Computed values

With PBEsol, we obtain for rhombohedral Cd1 Te2 Zn1 (space group R3m) (remark: without LO-TO splitting) a highest Γ-point phonon frequency of 176 cm-1.
With PBE, we obtain for an ultrathin sheet of Mo1 Te2 (+1.2% uniaxial strain along a shortest lattice vector) (remark: without LO-TO splitting) a highest Γ-point phonon frequency of 276 cm-1.
With GFN1-xTB (tight binding), we obtain for rhombohedral Al2 As1 P1 (space group R3m) (remark: without LO-TO splitting) a highest Γ-point phonon frequency of 393 cm-1.
With MACE-MPA-0 (machine-learned potential), we obtain for trigonal Au1 C4 Co1 Rb4 (space group P-3m1) (remark: without LO-TO splitting) a highest Γ-point phonon frequency of 1743 cm-1.
Calculations on monoclinic As2 Cu1 I2 Ir1 (space group P21/c) with LDA (remark: without LO-TO splitting) yield a highest Γ-point phonon frequency of 252 cm-1.
In the lab, Nb1 P1 (I41md) shows a highest zone-centre phonon of 391 cm⁻¹ (single crystal, Raman at room temperature). Calculations on tetragonal Nb1 P1 (space group I41md) with PBEsol (remark: without LO-TO splitting) yield a highest Γ-point phonon frequency of 390 cm-1.
Calculations on tetragonal Au1 Hf1 P1 Si1 (space group P4/nmm) with PET-OMAD-S (machine-learned potential) (remark: without LO-TO splitting) yield a highest Γ-point phonon frequency of 304 cm-1.
Experimentally, unstrained ZnSe (zincblende, F-43m) has a highest zone-centre phonon of 207 cm⁻¹ (Raman scattering). Calculations on wurtzite ZnSe (-1.2% biaxial strain in the (10-10) plane) with PBE (remark: without LO-TO splitting) yield a highest Γ-point phonon frequency of 210 cm-1.
When unstrained MgF2 (rutile, P42/mnm) is measured, the highest zone-centre phonon is 511.2 cm⁻¹ (single crystal, 300 K, Raman spectroscopy). Calculations on rutile MgF2 (space group P42/mnm) (-1% biaxial strain in the (001) plane) with PBE (remark: without LO-TO splitting) yield a highest Γ-point phonon frequency of 507 cm-1.
With PBE, we obtain for rhombohedral Mg1 N2 Sn1 (space group R3m) (remark: without LO-TO splitting) a highest Γ-point phonon frequency of 643 cm-1.
Experiment gives unstrained InP (zinc blende, F-43m) a highest zone-centre phonon of 302 cm⁻¹ (confocal micro-Raman). With GFN1-xTB (tight binding), we obtain for zinc-blende InP (space group F-43m) (+1% biaxial strain in the (001) plane) (remark: without LO-TO splitting) a highest Γ-point phonon frequency of 329 cm-1.
Calculations on monoclinic Nb1 O8 Ti1 V2 (space group Pm) with PET-OMat-S (machine-learned potential) (remark: without LO-TO splitting) yield a highest Γ-point phonon frequency of 898 cm-1.